Ni3Au4 intermetallic [No. 139], -2.4% uniaxial strain along [100] by PET-OMat-S (machine-learned potential) => average volume per atom 14.8 Å³/atom
Ru3Cu2Co7 intermetallic [No. 156] by BEEF-vdW (remark: doubtful: it includes the strain energy of another functional's geometry) => enthalpy of formation 0.17 eV atom⁻¹
CeRuCr intermetallic [No. 74] by PBEsol (remark: not the ground state; doubtful) => enthalpy of formation -0.06 eV atom⁻¹
Se2Te4Zr3 [No. 164] by HSE06+D3(BJ) => C33 65.47 GPa, C44 25.90 GPa, Poisson's ratio (Hill) 0.186
chromium palladium selenide (Cr2PdSe6) [No. 162], at 2 GPa by PBEsol+SOC => total magnetic moment per atom 0.51 μ_B/atom
NpNi2Pb2 intermetallic [No. 139] by PBEsol => enthalpy of formation 0.38 eV atom⁻¹
titanium vanadium germanide (TiVGe4) [No. 22], +2.4% biaxial strain in the (001) plane by revTPSS => density of electronic states g(E) within roughly 0.2 eV on either side of the Fermi level 0.476 states/eV per atom
barium scandium ruthenium oxide (Ba2ScRuO6) [No. 225] by HSE06 (remark: not the ground state) => crystal density 6.415 g/cm3, nearest-neighbor distance averaged over all atoms 2.151 Å, cell parameter a 8.118 Å, average distance from the Ba site to its 12 nearest neighbors 2.871 Å [observed: a = 8.121 Å (powder, combined neutron and synchrotron X-ray Rietveld refinement)]
Sc4ZrAg5 intermetallic [No. 123] by PBEsol => average volume per atom 19.4 Å³/atom
Al4GeSnTe2 [No. 82], +2.4% uniaxial strain along [110], other dimensions held by PBEsol => me* 0.13 mₑ
BiNa2O4Sb [No. 5] by GW (G₀W₀@HSE06) => calculated energy band gap 2.59 eV
cadmium vanadium oxide (CdV2O4) [No. 63] by PBEsol (remark: not the ground state) => enthalpy of formation -1.91 eV atom⁻¹
C22H18N4O6S2 [No. 14], +1% uniaxial strain along [100] by MACE-MPA-0+D3(BJ) (machine-learned potential) => strain energy 0.141 meV per atom, uniaxial stress (tension positive) 0.417 GPa
Fe4CoNi2 intermetallic [No. 42], +3% biaxial strain in the (001) plane by r2SCAN => calculated energy band gap 0.00 eV
Ta3Ni4 [I4/mmm] by EAM (force field) (remark: doubtful: it relaxed to a cell whose proportions differ from the given one's by over 8%) => C11 122.4 GPa, C12 144.4 GPa, C13 117.2 GPa, C33 168.7 GPa, C44 64.64 GPa
monoclinic ferric niobate [No. 13], +2% biaxial strain in the (001) plane, other dimensions held by PBEsol => me* 2.54 mₑ